Computed values

formula & symmetry & system & experiment & theory & remark & result \\
\hline
antifluorite magnesium plumbide & - & +1.5% biaxial strain in the (001) plane & - & PBEsol & doubtful: the k-mesh, or the interpolation on it, may be too coarse & near-Fermi-level density of states (DOS, window half-width ≈ 0.2 eV) 0.119 states/eV per atom \\
rhombohedral Bi$_{2}$MnTe$_{4}$ & R$\bar{3}$m & -3% uniaxial strain along [11-20] & unstrained Bi2MnTe4 (R-3m): ordered moment 4.04 μB (for Mn, 10 K, neutron powder diffraction) & LDA & - & largest on-site spin moment 4.160 Bohr magnetons; elastic strain energy 5.008 meV per atom; uniaxial stress (+ tensile, − compressive) -1.800 GPa \\
monoclinic FeRuS$_{4}$ & P2/m & +0.5% biaxial strain in the (010) plane & - & SevenNet-l3i5 (machine-learned potential) & - & average volume per atom 15 A^3/atom \\
hexagonal Pt$_{5}$Ba & P6/mmm & +0.5% biaxial strain in the (11-20) plane & - & PET-MAD-S 1.6 (machine-learned potential) & - & elastic strain energy 0.788 meV per atom; average in-plane normal stress (+ tensile, − compressive) 1.323 GPa \\
SiSn & R-3m & +1% biaxial strain in the (11-20) plane & - & PBE & - & computed band gap E$_{g}$ 0.2 eV \\
rhombohedral GaSnAg$_{4}$La$_{2}$ & R$\bar{3}$m & - & - & PBE & - & average volume per atom 23 A^3/atom \\
FeScO3 & R32 & - & - & MACE-MPA-0 (machine-learned potential) & not the ground state & elastic stiffness coefficient c$_{44}$ 66.63 GPa \\
CsCl-type RuTi & - & +2.4% uniaxial strain along [110], other dimensions held & - & PBE & - & near-Fermi-level density of states (DOS, window half-width ≈ 0.2 eV) 0.259 states/eV per atom; average band velocity magnitude at E$_{F}$ 6.840 10⁵ m/s; elastic strain energy 7.929 meV per atom; uniaxial stress (+ tensile, − compressive) 7.837 GPa \\
wurtzite silicon carbide & - & -0.5% uniaxial strain along [11-20] & unstrained SiC (2H, P63mc): band gap 3.3 eV (indirect) & GW (G0W0@PBE) & - & computed band gap E$_{g}$ 3.1 eV \\
Ti3VO8 & C2/m & +3% uniaxial strain along [010] & - & WC & - & largest on-site spin moment 0.863 Bohr magnetons \\
TaTi5C4Si2 & P-3m1 & - & - & LDA & - & heat of formation -0.9 eV/atom \\
trigonal Mo$_{2}$W$_{2}$S$_{3}$Se$_{5}$ & P3m1 & -1.5% biaxial strain in the (0001) plane & - & PBE+D3(BJ) & - & strain along the (0001) plane normal 0.559 % \\
orthorhombic TiGeO$_{4}$ & Cmmm & +2% biaxial strain in the (100) plane & - & PW91 & - & computed lowest direct band-gap energy E$_{dir}$ 1.078 eV \\
indium phosphide & - & -1.5% uniaxial strain along [110] & - & PET-OMat-S (machine-learned potential) & - & elastic strain energy 1.574 meV per atom; uniaxial stress (+ tensile, − compressive) -1.273 GPa \\
trigonal GaAuTe$_{2}$ & P$\bar{3}$m1 & - & - & PBEsol & - & near-Fermi-level density of states (DOS, window half-width ≈ 0.2 eV) 0.432 states/eV per atom; average band velocity magnitude at E$_{F}$ 7.551 10⁵ m/s \\
orthorhombic barium chloride & - & - & volume 29.24 Å³/atom (diffraction) & PBE+D3(BJ) & - & average volume per atom 29 A^3/atom \\